Computed values

crystal	space group	method	calculated E_gap [eV]	experiment
cubic SrSi₂	P4₃32	HSE06 with spin-orbit coupling	0.0	band gap 0.04 eV (infrared optical conductivity)
rhombohedral TiPdF₆	R3̄	HSE06	4.2	-
triclinic NbS₄	P1̄	DD-r2SCANH with spin-orbit coupling	1.7	-
PdSnS	P213	PBE	0.1	-
Cs2InIO6	Fm-3m	HSE06	0.0	-
tetragonal BeCa₃ON₂	P4/mmm	HSE06	2.3	-
Ag2BaPbSe4	I222	r2SCAN	0.0	-
monoclinic KH₄F₅	C2/m	HSE06	9.4	-
PbF2	P63/mmc	HSE06	5.4	PbF2 (phase not stated): band gap 5.8 eV (300 K)
TlBr2	I41/a	PBE	1.7	-
tetragonal CdSiP₂	I4̄2d	evGW0	2.2	band gap 2.2 eV
MnNi6AlH	P4mm	r2SCAN	0.0	-
cubic Ca₃NTe	Pm3̄m	PBE	0.0	-
orthorhombic Re₂O₅F	Cmmm	r2SCAN	0.0	-
triclinic Hf₅Sc₂O₁₃	P1	HSE06	6.1	-
BaCuFeF7	Imma	PBE	0.0	-